formula  space group  case  experiment  functional  calculated band gap [eV]
NiRhAl2  Fm-3m  -  -  HSE06  0.00
niobium oxide (NbO)  Pm-3m, #221  +4.5% shear strain between [001] and [110]  unstrained NbO (Pm-3m): band gap 0 eV (a metal, no gap)  PBEsol+DMFT  0.00
InSbS<sub>2</sub>  R3m, #160  -  -  r2SCAN+rVV10  0.57
Ca<sub>2</sub>SeF<sub>2</sub>  P-3m1, #164  on the lattice of Ca2SF2  -  DSH  5.19
Na-Hg-Ca-Bi compound Na<sub>2</sub>Hg<sub>2</sub>CaBi<sub>2</sub>  R-3m, #166  -  -  LDA (VWN)  0.00
Mn4HgO5  I4/m  spins alternating (001) planes  -  PBEsol  0.00
Ba-Ir-Ga compound BaIr<sub>2</sub>Ga<sub>5</sub>  Immm, #71  on the lattice of BaNi2Ga5  -  PBEsol  0.00
PdSe2  Fd-3m  -  PdSe2 (Pbca): band gap 0.4 eV (powder, resistivity)  HSE06+D3(BJ)  0.26